Computed values

L10 PtZn in P4/mmm, 2.5 GPa / PET-OMAD-S (machine-learned potential) / volume per atom: 13.8 Å^3/atom [expt.: PtZn (P4/mmm) at ambient pressure: volume 14.40 Å³/atom (diffraction)]
CaPbTe<sub>2</sub> in P4/mmm / PET-OMAD-S (machine-learned potential) / volume per atom: 32.5 Å^3/atom
Hg<sub>2</sub>ZnSe<sub>3</sub> in P3m1 / SevenNet-0 (machine-learned potential) / volume per atom: 28.3 Å^3/atom
CsCl-type RuAl / PET-OMat-S (machine-learned potential) / volume per atom: 13.6 Å^3/atom [expt.: volume 13.39 Å³/atom (diffraction)]
rock-salt BaSe / PBEsol / volume per atom: 35.1 Å^3/atom [expt.: volume 35.94 Å³/atom (diffraction)]
GaN, 9 GPa / AM05 / volume per atom: 10.8 Å^3/atom [expt.: GaN (P63mc) at ambient pressure: volume 11.52 Å³/atom (diffraction)]
SrAlSi in P-6m2 / PET-OMAD-S (machine-learned potential) / volume per atom: 24.1 Å^3/atom
rock-salt SrO in Fm-3m / PBE+D3 / volume per atom: 17.2 Å^3/atom [expt.: volume 14.99 Å³/atom (diffraction)]
Ta<sub>2</sub>MoN<sub>3</sub> in P-6 / r2SCAN / volume per atom: 11.2 Å^3/atom
Sc<sub>2</sub>BC<sub>2</sub> in I4/mmm / PBEsol / volume per atom: 11.5 Å^3/atom
B1 LaP / PET-OMAD-S (machine-learned potential) / volume per atom: 26.9 Å^3/atom [expt.: volume 27.18 Å³/atom (diffraction)]
TiWN in P4/nmm / PBEsol / volume per atom: 11.7 Å^3/atom